Calculated properties

Formula, Space group, Case, Theory, Remark, Result, measured
WTiCrC3, P-6m2, P-6m2 order with 14% unlike pairs, HSE, -, electronic DOS in a window of about ±0.4 eV centered on the Fermi energy 0.247 states/eV per atom; DOS spin polarization near EF 23.34 %; highest spin magnetic moment among all atomic sites 1.493 μ_B, -
YWAs3, "P2_1/m, no. 11", -1.5% biaxial strain in the (001) plane, GGA-PBEsol, -, reflectance at 589 nm 40.81 %; optical constant n at 589 nm 2.667; extinction coefficient κ (λ = 589 nm) 2.139; optical constant n at 193 nm 1.571; extinction coefficient κ (λ = 193 nm) 1.748, -
CdHg3STe3, "Pmm2, no. 25", -, HSE, -, calculated minimum direct energy gap 0.187 eV, -
VPd3, "P6_3/mmc, no. 194", +1.5% biaxial strain in the (0001) plane, rVV10, -, volume 15 Å³ per atom, unstrained VPd3 (I4/mmm): volume = 14.34 Å³/atom (diffraction)
W2TaSe6, "Cm, no. 8", -, rev-vdW-DF2, -, calculated band gap Eg 0.0 eV, -
Sr2IrRhZn4, Amm2, +3.38% shear strain between [001] and [100], LDA, -, calculated band gap Eg 0.0 eV, -
HfZr2Ni4Ge4, "Immm, no. 71", -1% uniaxial strain along [100], HSE, -, electronic DOS in a window of about ±0.4 eV centered on the Fermi energy 0.298 states/eV per atom; elastic strain energy 1.120 meV/atom; σ_uniaxial (tensile > 0) -2.416 GPa, -
CoCu2, P21/m, -, BEEF-vdW, not the ground state; doubtful: it includes the strain energy of another functional's geometry, formation energy from the elements 0.3 eV/atom, -
Cs2KMoBrCl5, "I4mm, no. 107", -, HSE, doubtful: it includes the strain energy of another functional's geometry, formation energy from the elements -1.7 eV/atom, -
wolframite nickel tungstate, -, spins up-up-down-down, GGA-PBEsol, -, highest spin magnetic moment among all atomic sites 1.459 μ_B; energy relative to the FM-initialized state -14.00 meV per Ni atom, "NiWO4 (P2/c): ordered moment = 2.25 μB (for Ni, by neutron diffraction, on a single crystal)"
CaFeRhP2, F222, I-4m2 order, r2SCAN-L, -, electronic DOS in a window of about ±0.4 eV centered on the Fermi energy 0.524 states/eV per atom, -
lead scandium tantalate, "Pmm2, no. 25", -, SCAN+rVV10, -, volume 14 Å³ per atom, -
Pb3S2Te, "P6_3mc, no. 186", -, LDA, doubtful: it includes the strain energy of another functional's geometry, formation energy from the elements -0.3 eV/atom, -
FeCd2SeTe2, "C2/m, no. 12", -, MACE-MPA-0 (machine-learned potential), -, shear modulus (VRH average) 14.88 GPa; isotropic Young's modulus in the Voigt–Reuss–Hill (VRH) scheme 39.96 GPa; Voigt-Reuss-Hill Poisson ratio ν_VRH 0.343; longitudinal wave velocity of the polycrystalline aggregate 3.047 km s⁻¹; S-wave velocity of the polycrystalline material 1.490 km s⁻¹; Debye temperature ΘD from the average sound velocity 169.5 K, -
Zn5HgSe3Te3, P3m1, at 0.5 GPa, r²SCAN, -, volume 26 Å³ per atom, -
CHN5Te3, "Cc, no. 9", -, rVV10, -, formation energy from the elements 0.5 eV/atom, -
In2GaP2As, "Immm, no. 71", at 10 GPa, GGA-PBEsol, doubtful, extinction coefficient κ (λ = 589 nm) 2.576, -
LaCuGe, P-6m2, "+1.5% biaxial strain in the (0001) plane, other dimensions held", HSE, -, lowest optical-branch frequency at the BZ center (negative for an imaginary mode) 90.21 cm⁻¹, -
Ba4Au2BiP, Pmmm, -, HSE, -, formation energy from the elements -0.9 eV/atom, -
rock-salt zinc oxide, -, -, SevenNet-l3i5 (machine-learned potential), -, incompressibility 172 GPa, "bulk modulus = 194 GPa (powder, 300 K, high-pressure X-ray diffraction)"
MgNdNi2P2, "P-3m1, no. 164", -, PBEsol+U, -, electronic DOS in a window of about ±0.2 eV centered on the Fermi energy 0.479 states/eV per atom; DOS spin polarization near EF -1.42 %; highest spin magnetic moment among all atomic sites 2.877 μ_B, -
Mn2CuGa, "P4/mmm, no. 123", -, GGA-PBEsol, -, electronic DOS in a window of about ±0.2 eV centered on the Fermi energy 0.854 states/eV per atom; average electron speed at the Fermi level 2.844 10⁵ m/s; DOS spin polarization near EF -34.29 %; highest spin magnetic moment among all atomic sites 2.710 μ_B, -
RuCo6Ag3, P3m1, +2.4% uniaxial strain along [1-100], HSE, -, net magnetic moment μ 1.4 μB/atom, -
ordered PbS0.2Te0.8, "R-3m, no. 166", +2.25% biaxial strain in the (11-20) plane, GGA-PBEsol, -, calculated band gap Eg 0.4 eV, -
hafnium germanate, "I-4m2, no. 119", -, GGA-PBEsol, -, lowest optical-branch frequency at the BZ center (negative for an imaginary mode) 139.8 cm⁻¹; one-third of the trace of the high-frequency dielectric tensor 4.279; mean long-wavelength refractive index 2.068; extraordinary minus ordinary refractive index 0.012, -
C28H12F4N4O2S2, P-1, at 2 GPa, PBEsol+D3, -, calculated band gap Eg 0.3 eV, -
TiTaNiAl5, "P2, no. 3", -, GGA-PBEsol, -, formation energy from the elements -0.3 eV/atom, -
SrMgZnF6, "P312, no. 149", "+1% biaxial strain in the (0001) plane, other dimensions held", PET-MAD-S 1.6+D3(BJ) (machine-learned potential), -, "elastic strain energy 1.554 meV/atom; average in-plane normal stress (+ tensile, − compressive) 1.760 GPa", -
CdGaSiN3, "Cc, no. 9", -, GGA-PBEsol, -, onset of the high-absorption region (α ≥ 10/μm) 3.501 eV; reflectance at 589 nm 19.55 %; optical constant n at 589 nm 2.585; extinction coefficient κ (λ = 589 nm) 0.000; optical constant n at 193 nm 2.548; extinction coefficient κ (λ = 193 nm) 1.209, -
CrNi6Sb, "P4/mmm, no. 123", +0.8% uniaxial strain along [110], r²SCAN, -, calculated band gap Eg 0.0 eV, -
TlSe-type In0.5Ga0.5Se, -, "+3.6% biaxial strain in the (001) plane, other dimensions held", HSE, -, "calculated minimum direct energy gap 0.562 eV; elastic strain energy 11.23 meV/atom; average in-plane normal stress (+ tensile, − compressive) 1.740 GPa", -
Mg4Ag3Ge, "R-3m, no. 166", -, HSE, doubtful: it includes the strain energy of another functional's geometry, formation energy from the elements -0.2 eV/atom, -